Q: What does r2SCANh give for europium iron garnet (EuIG)?
A: The calculated smallest direct band-gap energy E_g,dir is 1.79 eV.

Q: What does HSE06 hybrid DFT give for chromous orthosilicate in #70?
A: The calculated smallest direct band-gap energy E_g,dir is 3.98 eV.

Task: estimate the B3LYP result for defect chalcopyrite CdGa2S4 in I-4.
Answer: calculated smallest direct band-gap energy E_g,dir 3.27 eV
Experimentally, it has a smallest direct gap of 3.25 eV (thiogallate, 300 K, forbidden transition, optical).

Q: What does r2SCAN0 give for demicheleite-(Cl) (bismuth thiochloride) in #62 (at the r2SCAN+rVV10 geometry)?
A: The calculated smallest direct band-gap energy E_g,dir is 3.53 eV.
Experiment gives it a band gap of 1.89 eV (experimental value quoted from Springer Materials).

Task: estimate the HSE06+D3 result for calcite-type manganous carbonate (remark: D3 may have made this false).
Answer: calculated smallest direct band-gap energy E_g,dir 5.53 eV

Task: estimate the DD-r2SCANH with spin-orbit coupling result for rock-salt YN in Fm-3m (on the r2SCAN structure).
Answer: calculated smallest direct band-gap energy E_g,dir 1.55 eV
Experiment gives YN (Fm-3m) a smallest direct gap of 1.45 eV (powder, optical absorption edge).

Task: estimate the HSEsol result for marcasite-type FeSe2 in Pnnm.
Answer: calculated smallest direct band-gap energy E_g,dir 2.46 eV

Q: What does B3LYP give for trirutile zinc tantalate?
A: The calculated smallest direct band-gap energy E_g,dir is 4.70 eV.
In experiments on ZnTa2O6 (Pbcn), the band gap is 4.36 eV.

Q: What does r2SCAN meta-GGA give for CdNa2Ge2Se6 in #9?
A: The calculated smallest direct band-gap energy E_g,dir is 1.90 eV.

Task: estimate the G0W0@r2SCAN result for alpha-BaZn2As2 in Pnma (on the r2SCAN structure).
Answer: calculated smallest direct band-gap energy E_g,dir 0.94 eV

Task: estimate the r2SCAN0 result for chalcopyrite zinc germanium diphosphide.
Answer: calculated smallest direct band-gap energy E_g,dir 2.81 eV
In experiments on it, the smallest direct gap is 2.39 eV (300 K, reflectance spectra).

Q: What does DFT-LDA give for CsTa3O12Se2 in #164?
A: The calculated smallest direct band-gap energy E_g,dir is 2.64 eV.

Task: estimate the HSE06, corrected for spin-orbit coupling result for Cs2AgBiBr6 in Fm-3m.
Answer: calculated smallest direct band-gap energy E_g,dir 2.52 eV
Experiment gives Cs2AgBiBr6 (Fm-3m) a smallest direct gap of 2.5 eV (film, optical absorption).

Q: What does LC-ωPBE give for Ho2Ba3P4S16 in #60 (using the r²SCAN-relaxed structure) (remark: 4f levels left out)?
A: The calculated smallest direct band-gap energy E_g,dir is 8.54 eV.

Task: estimate the LAK result for orthorhombic SiP in Cmc21 (on the r2SCAN+rVV10 structure).
Answer: calculated smallest direct band-gap energy E_g,dir 1.84 eV
Measurements on it find a band gap of 1.71 eV.

Task: estimate the HSE06 hybrid DFT result for Sm2Ti2O5S2 in I4/mmm (on the r2SCAN structure) (remark: 4f levels left out).
Answer: calculated smallest direct band-gap energy E_g,dir 1.97 eV
In experiments on Sm2Ti2O5S2 (I4/mmm), the band gap is 2.1 eV.

Task: estimate the G0W0@PBE result for RbH3Se2O6 in #19 (using the r²SCAN-relaxed structure).
Answer: calculated smallest direct band-gap energy E_g,dir 6.97 eV
Experimentally, RbH3Se2O6 (P212121) has an optical gap of 4.84 eV (single crystal, 293 K, optical absorption edge).

Q: What does an optimally tuned hybrid give for dysprosium sesquisulfide in #62 (using the r²SCAN-relaxed structure) (remark: 4f levels left out)?
A: The calculated smallest direct band-gap energy E_g,dir is 1.86 eV.
In experiments on Dy2S3 (Pnma), the band gap is 1.77 eV (orthorhombic).

Q: What does r2SCANh give for EuMg2Sb2 in P-3m1?
A: The calculated smallest direct band-gap energy E_g,dir is 1.30 eV.

Q: What does HSE06 hybrid DFT give for inverse spinel diiron nickel tetraoxide in #74?
A: The calculated smallest direct band-gap energy E_g,dir is 3.13 eV.

Q: What does r2SCAN0 give for GaF3 in R-3c (on the r2SCAN structure)?
A: The calculated smallest direct band-gap energy E_g,dir is 9.17 eV.
In experiments on it, the band gap is 9.8 eV.

Q: What does DFT (PBE) give for Zn2MoO4(TeO3) in P21?
A: The calculated smallest direct band-gap energy E_g,dir is 3.36 eV.

Q: What does revPBE give for HgYCsSe3 in #63?
A: The calculated smallest direct band-gap energy E_g,dir is 1.46 eV.
In experiments on it, the band gap is 2.54 eV (orthorhombic, single crystal, (001) face, measured on (001) crystal face).

Q: What does revPBE+D3 give for VAgCs2S4 in #70?
A: The calculated smallest direct band-gap energy E_g,dir is 1.60 eV.

Q: What does an optimally tuned hybrid with spin-orbit coupling give for KI in Fm-3m (on the r2SCAN+rVV10 structure)?
A: The calculated smallest direct band-gap energy E_g,dir is 6.68 eV.
As measured, KI (Fm-3m) has a band gap of 6.2 eV (B1 (NaCl-type)).

Q: What does AM05 give for jeppeite (K2Ti6O13) in C2/m?
A: The calculated smallest direct band-gap energy E_g,dir is 3.00 eV.
Experiment gives it a band gap of 3.5 eV (powder).

Q: What does RPBE give for InSmBa2Se5 in #36 (remark: 4f levels left out)?
A: The calculated smallest direct band-gap energy E_g,dir is 1.26 eV.

Task: estimate the rVV10 result for MnAl2O4 spinel in Fd-3m.
Answer: calculated smallest direct band-gap energy E_g,dir 2.15 eV

Q: What does revPBE give for RbTi2P3O12 in #167?
A: The calculated smallest direct band-gap energy E_g,dir is 2.63 eV.

Q: What does HSE06 with spin-orbit coupling give for stibnite diantimony trisulfide (at the r2SCAN+rVV10 geometry)?
A: The calculated smallest direct band-gap energy E_g,dir is 1.85 eV.
In experiments on it, the smallest direct gap is 1.72 eV (single crystal, direct, optical absorption).

Q: What does HSE06 hybrid DFT give for orthorhombic barium diiodide?
A: The calculated smallest direct band-gap energy E_g,dir is 4.43 eV.

Q: What does r2SCANh give for EuCdGeS4 in Ama2?
A: The calculated smallest direct band-gap energy E_g,dir is 1.45 eV.
Experiment gives it a band gap of 2.5 eV (orthorhombic).